Calculated properties

In the lab, Na2CaSiO4 (P213) shows a refractive index of 1.594 (powder, at 589 nm, grain immersion).
Q: What does r2SCAN, of the electrons alone, at long wavelengths give for tetragonal Na2CaSiO4 (sodium calcium orthosilicate) (I-4)?
A: The refr. index is 1.588 and the refractive index anisotropy (Δn) is 0.032.

Task: estimate the r2SCAN+rVV10 result for monoclinic Cd2O6TeZn (P2_1/c).
Answer: ρ 7.45 g cm⁻³, formation energy with respect to competing phases 13 meV/atom and cohesive energy per atom 3.81 eV per atom

Q: What does HSE give for monoclinic GeI4Mg (P2/m)?
A: The computed energy band gap is 3.14 eV.

Task: estimate the the Bethe-Salpeter equation (on r2SCAN's bands) result for zircon-type scandium arsenate (I4_1/amd) (gap: G0W0).
Answer: lowest singlet exciton binding energy from the Bethe–Salpeter equation 0.647 eV, splitting between the lowest singlet and the lowest bright exciton 443 meV, E(first non-dark singlet) − E(S_1) 336 meV, total oscillator strength of the lowest bright exciton 0.11 per nm³ and oscillator strength f of the lowest-energy bright exciton, maximized over light polarization 0.3 per nm³

Experiment gives TaAs2 (C2/m) a density of 10.34 g/cm³ (NbAs2 type, X-ray density, X-ray diffraction).
Task: estimate the vdW-DF3-opt2 result for monoclinic TaAs2 (tantalum diarsenide) (C2/m).
Answer: ρ 10.16 g cm⁻³, formation energy with respect to competing phases -111 meV/atom and D(E_F) 0.08 per eV per atom

Task: estimate the r²SCAN result for hexagonal Ba2CuNi (P6_3/mmc).
Answer: ρ 4.80 g cm⁻³, formation energy with respect to competing phases 31 meV/atom, cohesive energy per atom 3.15 eV per atom and D(E_F) 1.19 per eV per atom

Task: estimate the HSE result for tetragonal lead tin fluoride.
Answer: total magnetic moment per atom 0.00 μB/atom

In experiments on PS4SrTl (Pnma), the volume is 25.50 Å³/atom (293 K, diffraction).
Task: estimate the r2SCAN+rVV10 result for orthorhombic PS4SrTl (Pnma).
Answer: V/N 25.3 Å^3/atom

Task: estimate the r²SCAN result for antiperovskite Ca3NSn.
Answer: V/N 23.3 Å^3/atom

Task: estimate the r²SCAN result for hexagonal CuSiTh (P-6m2).
Answer: ρ 8.87 g cm⁻³, formation energy with respect to competing phases -55 meV/atom, cohesive energy per atom 5.51 eV per atom and D(E_F) 0.60 per eV per atom

Q: What does r2SCAN, for the best-conducting or the mean polarisation give for klockmannite copper(II) selenide?
A: The lowest plasmon energy ħω_p (highest-conductivity or averaged polarization) is 1.60 eV.

Task: estimate the r2SCAN+rVV10 result for orthorhombic Cl2I3K (Cmcm).
Answer: total magnetic moment per atom 0.00 μB/atom

Q: What does Boltzmann equation in PET-MAD, on a structure that the potential relaxed and DFT didn't give for Cs2NbSbO6 (P21/m) (temperature: 300)?
A: The isotropic average of the lattice thermal conductivity κ_l at 300 K from MLP-based BTE calculations is 1.10 W/(m K), the BTE-calculated κ_latt in the direction of easiest heat flow at 300 K (ML interatomic potential) is 2.02 W/(m K), the Boltzmann-transport lattice thermal conductivity κ_l along the poorest-conducting direction at 300 K from a machine-learned force field is 0.53 W/(m K), the κ_L anisotropy (max/min) at 300 K from the phonon BTE with an ML potential is 3.79, the orientation-averaged phonon thermal conductivity at 300 K excluding phonon-isotope scattering (BTE with MLIP force constants) is 1.11 W/(m K) and the mode-averaged relative phonon linewidth ⟨Γ/ω⟩ (MLFF + BTE, 300 K) is 3.7 %.

Q: What does HSE give for rhombohedral Br2CuSbSr2 (R3m)?
A: The computed energy band gap is 1.46 eV.

Q: What does PBEsol, from the optical spectrum give for cubic CaPPd3 (Pm-3m) (wavelength: 800, thickness: 10)?
A: The plasma frequency of the Drude term is 3.42 eV.

Experimentally, MgF2 (P42/mnm) has a volume of 10.87 Å³/atom (diffraction).
Q: What does r²SCAN give for tetragonal MgF2 (magnesium fluoride) (I4_1/amd)?
A: The V/N is 12.0 Å^3/atom.

Q: What does r2SCAN+rVV10 give for monoclinic INbO2 (P2_1/m)?
A: The lowest optical phonon frequency is 50 1/cm, the highest phonon frequency at Γ with the non-analytical term correction is 849 1/cm, the total hyperbolic bandwidth is 435 1/cm and the frequency of the softest polar mode is 78 1/cm.

Q: What does GW (G0W0@r2SCAN) give for tetragonal BaKNbO4 (P4/nmm) (start: r²SCAN)?
A: The computed energy band gap is 3.39 eV.

As measured, Ca3Co2O6 (R-3c) has an ordered moment of 5.25 μB (trigonal, single crystal, for Co, magnetometry).
Q: What does r²SCAN give for rhombohedral Ca3Co2O6 (R-3c)?
A: The maximum local magnetic moment is 2.85 μ_B.

Q: What does r²SCAN give for cubic AlCLi (F-43m) (element: Li)?
A: The E_b of the most loosely bound Li atom is 1.49 eV, the Li extraction potential at the weakest-binding occupied site is 1.49 V, the V(pristine) − V(with one vacancy) for the most weakly bound Li atom is 3.6 Å^3 and the net magnetic moment of the cell with one Li atom removed relative to the pristine cell is 0.00 μ_B.

Q: What does r2SCAN+rVV10 give for K3Cu4S4 (P2/m)?
A: The V/N is 21.0 Å^3/atom.

Task: estimate the r2SCAN, from the optical spectrum result for triclinic FeN4 (iron tetranitride) (P-1).
Answer: plasma frequency of the Drude term 1.76 eV

Task: estimate the r2SCAN+rVV10 result for trigonal F4Na5Sb (P-3m1).
Answer: optical transmission window width above the lowest-energy plasmon 0.02 eV, width of the spectral range with hyperbolic behavior 1.53 eV, C*_ab 18, lightness L* 68, a* (redness/greenness) -18 and b* 1

Q: What does HSE give for cubic cesium strontium chloride (Pm-3m)?
A: The computed E_g^dir is 6.60 eV.

Q: What does HSE give for monoclinic Mg(HCO2)2 (P2_1/c)?
A: The computed energy band gap is 6.74 eV.

Q: What does derived from HSE06 and from r2SCAN's bands with HSE06's correction to the gap (with spin-orbit coupling) give for tetragonal Al2BaTe4 (I422) (temperature: 300, carriers: electrons, doping: 19)?
A: The computed E_g (with SOC) is 2.02 eV.

Q: What does r²SCAN give for cubic Cl3CsIn (Fm-3m)?
A: The electronic contribution to the dielectric constant from r2SCAN is 3.88.

Q: What does r²SCAN give for orthorhombic Bi3Ni (Pnma)?
A: The V/N is 27.6 Å^3/atom.

Q: What does a learned potential, which relaxed it where DFT didn't give for CuZnSeBr (Pmmn)?
A: The MLIP equilibrium volume V_0 is 22.34 Å^3/atom, the formation energy E_f from a purely MLIP-based relaxation is -0.652 eV per atom and the energy relative to competing phases after MLIP-only relaxation is 57 meV/atom.

Q: What does r2SCAN+rVV10 give for tetragonal AgTe2Tm (remark: 4f moments left out)?
A: The total magnetic moment per atom is 0.00 μB/atom.

Experiment gives Ge19I4Sb4 (phase not stated) a density of 6.1 g/cm³ (X-ray density from lattice parameters).
Task: estimate the r2SCAN+rVV10 result for clathrate-I Ge19I4Sb4.
Answer: ρ 6.07 g cm⁻³, formation energy with respect to competing phases -9 meV/atom and cohesive energy per atom 3.57 eV per atom

Q: What does r²SCAN give for monoclinic B2ClK3O10Si3 (C2)?
A: The formation energy is -2.71 eV per atom.